At the DFT (PBE) level, ordered W₀.₇₅Mo₀.₂₅B₂ (P3m1, No. 156) (+1.12% [112̄0]/[11̄00] shear strain) shows an average nearest-neighbor distance of 1.936 Å, a minimum first-shell coordination distance d_min of W of 2.216 Å and a maximum distance from W to its first-shell neighbors of 2.383 Å.

When NiSi (Pnma) is measured, the highest zone-centre phonon is 398 cm⁻¹ (film, Raman scattering at room temperature). According to DFT (PBE), NiSi (Pmmn, No. 59) (under biaxial strain of +1.5% in the (001) plane, other dimensions fixed) (remark: without LO-TO splitting) has a highest-frequency Γ mode without LO–TO splitting of 390 cm^-1.

At the HSEsol level, Hf₂ZrTiS₈ (Pmm2, No. 25) (external pressure of 4.5 GPa) shows a calculated bandgap of 1.07 eV.

At the DFT (PBEsol) level, TaW (Pm-3m) shows an electronic DOS in a window of about ±0.2 eV centered on the Fermi energy of 0.735 states/eV per atom and an average band velocity magnitude at EF of 6.730 10⁵ m/s.